Computed values

We ran HSE06 hybrid DFT on the point defect Mn_Nb in Nb1 W3 (space group P4_2/mmc, tetragonal) (site fraction 1/8) and found that its density of states within about 0.4 eV of the Fermi level is 0.479 states/eV per atom. We ran GGA-PBEsol on a (001)-oriented surface of Co5 Pt2 (space group C2/m, monoclinic) (film 11.4 angstroms in thickness) and found that its work function is 4.7 eV. When the point defect V_Mg× (20-fold site) in Ag2 Al7 Mg3 (space group R-3m, rhombohedral) (simulation box of 48 atoms) is calculated with GGA-PBEsol, the density of states within about 0.4 eV of the Fermi level is 0.351 states/eV per atom. When a (100)-oriented surface of Cu1 In2 P1 Se2 (space group I-4m2, tetragonal) (film 8.2 angstroms in thickness) is calculated with r2SCAN+SOC, the surface energy is 0.5 J/m². When the point defect I_i× in Br5 Cs2 I1 Th1 (space group I4mm, tetragonal) (36 atoms per supercell, pure elements as reference) is calculated with MACE-MPA-0 (machine-learned potential), the formation energy is 0.7 eV. When the (110) surface of Ba2CaWO6 (space group Fm-3m) (11.8 Å film) is calculated with r2SCAN+rVV10, the computed band gap is 3.1 eV. In the lab, bulk Ba2CaWO6 (I4/m) shows an optical gap of 3.6 eV (at room temperature, from the onset of optical absorption). We ran HSE06 hybrid DFT on the point defect O_N in Au1 Mg3 N1 (space group Pm-3m, cubic) (site fraction 1/8) (remark: doubtful) and found that its substitution energy is -3.3 eV. When a (100)-oriented surface of Hf1 P3 Y2 (space group I4/mmm, tetragonal) (film 11.6 angstroms in thickness) is calculated with r2SCAN meta-GGA, the surface energy is 1.5 J/m². When V2WSiGe5 (space group P1) is calculated with vdW-DF3-opt1, the density of states within about 0.4 eV of the Fermi level is 0.456 states/eV per atom. We ran GGA-PBEsol on a neutral Ir vacancy in BaIrP (space group P213) (48-atom cell) and found that its density of states within about 0.4 eV of the Fermi level is 0.323 states/eV per atom. We ran GGA-PBEsol on Nb substituting for Zr in Ba2ZrTiO6 (space group Fm-3m) (1 in 4) (remark: doubtful) and found that its substitution energy is 2.0 eV. When the point defect V_Na× (site 1 of 2) in Br6 Mn1 Na2 Pb1 (space group R3, rhombohedral) (30 atoms per supercell, pure elements as reference) is calculated with GGA-PBEsol, the formation energy is 3.1 eV.